First-principles data

orthorhombic SiC (space group I212121)
functional: r²SCAN
B_0: 190 GPa
observed: SiC (zinc-blende (B3, 3C), F-43m): bulk modulus 221 GPa (powder, 300 K, in situ synchrotron XRD)

cubic Sc3BSn (space group Pm-3m), with the lattice vectors of Sc3BPb
functional: GGA-PBE
B_0: 77 GPa

orthorhombic AgCuNiSn (space group Pmm2)
functional: PET-OMat-S (machine-learned potential)
B_0: 109 GPa

trigonal CoNiSn (space group P3m1)
functional: PET-OMat-S (machine-learned potential)
B_0: 147 GPa

trigonal CuAlO2 (space group P3m1)
functional: SevenNet-0 (machine-learned potential)
B_0: 117 GPa
observed: CuAlO2 (R-3m): bulk modulus 200 GPa (high-pressure X-ray diffraction)

orthorhombic Ga4P3As (space group Amm2)
functional: r2SCAN+D4
B_0: 86 GPa

Be4SeTe3 (space group P-4m2)
functional: PET-OMAD-S (machine-learned potential)
B_0: 63 GPa

tetragonal LaScAl2O6 (space group P4/mmm)
functional: MACE-MPA-0 (machine-learned potential)
B_0: 199 GPa

cubic HfZr3N4 (space group Pm-3m)
functional: PET-OMAD-S (machine-learned potential)
B_0: 249 GPa

trigonal NiZnPb2 (space group P-3m1)
functional: PET-OMat-S (machine-learned potential)
B_0: 58 GPa

Fe (space group Fm-3m)
functional: DFT-LDA
remark: doubtful
B_0: 349 GPa
observed: Fe (Im-3m): bulk modulus 169.8 GPa (293 K, soft iron)

monoclinic Zr3GeO8 (space group C2/m)
functional: MACE-MPA-0 (machine-learned potential)
B_0: 182 GPa

wurtzite InN (space group P63mc)
functional: GGA-PBE
B_0: 120 GPa
observed: bulk modulus 139 GPa (wurtzite, from measured elastic constants)

Ta3Nb3CN5 (space group Cm)
functional: MACE-MPA-0 (machine-learned potential)
B_0: 332 GPa

monoclinic Hf3PtS8 (space group P2/m)
functional: PBE+D3(BJ)
B_0: 38 GPa

trigonal GaIn2Sb3 (space group P3m1)
functional: PET-OMat-S (machine-learned potential)
B_0: 36 GPa

tetragonal PbCdF4 (space group P4/mmm)
functional: GGA-PBE
B_0: 79 GPa

trigonal Li2Pb2Mg2O5 (space group P-3m1)
functional: MACE-MPA-0 (machine-learned potential)
B_0: 101 GPa

tetragonal Ba2AlNbO6 (space group P4/mmm)
functional: PET-OMat-S (machine-learned potential)
B_0: 151 GPa

B1 LiCl
functional: SCAN
B_0: 37 GPa
observed: bulk modulus 29.8 GPa (rocksalt, 293 K)

tetragonal InAuSb2 (space group P-4m2)
functional: GGA-PBEsol
B_0: 52 GPa

MgVPBr (space group P4/mmm)
functional: PET-OMat-S (machine-learned potential)
B_0: 59 GPa

α-Sn (space group Fd-3m)
functional: GGA-PBEsol
B_0: 43 GPa
observed: bulk modulus 43 GPa (diamond cubic (alpha))

rhombohedral RuIr3Sn4 (space group R3)
functional: PET-OMat-S (machine-learned potential)
B_0: 171 GPa